Computed values

NaCl-type CdSe, -1.2% biaxial strain parallel to (110) | vdW-DF-cx | V/N: 22 Å³ per atom [experimental value: unstrained CdSe (P63mc): volume = 28.05 Å³/atom (diffraction)]
HfCoNiSi2 (space group I-4m2) | GAM | V/N: 13 Å³ per atom
orthorhombic In$_{6}$P$_{2}$As$_{3}$Sb (space group No. 25) | r²SCAN+rVV10 | V/N: 28 Å³ per atom
monoclinic Rh$_{3}$PtGa$_{2}$ (space group No. 10) | PBEsol | V/N: 14 Å³ per atom
HgGe2Sn2Te5 (space group Imm2) | r²SCAN | V/N: 29 Å³ per atom
trigonal Al$_{2}$BP$_{2}$As (space group No. 156), -0.5% biaxial strain parallel to (10$\bar{1}$0) | PBEsol | V/N: 18 Å³ per atom
hexagonal Hf$_{2}$Zr$_{3}$TiN$_{6}$ (space group No. 189) | LDA | V/N: 11 Å³ per atom
orthorhombic ordered Mg$_{0.75}$Hg$_{0.25}$O (space group No. 25) | PBEsol | V/N: 13 Å³ per atom
Fe3GaAl2 (space group P4/mmm), -2.4% biaxial strain in the (001) plane | r²SCAN (remark: doubtful: it relaxed to a cell whose proportions differ from the given one's by over 8%) | V/N: 12 Å³ per atom
tetragonal NbRu$_{2}$Mo$_{5}$ (space group No. 139) | r²SCAN+SOC | V/N: 15 Å³ per atom
cubic ordered Sc$_{0.75}$Al$_{0.25}$N (space group No. 221), 15 GPa | SOGGA11 | V/N: 10 Å³ per atom
rhombohedral Ra$_{2}$LaBiO$_{6}$ (space group No. 148) | PET-MAD-S 1.6 (machine-learned potential) | V/N: 18 Å³ per atom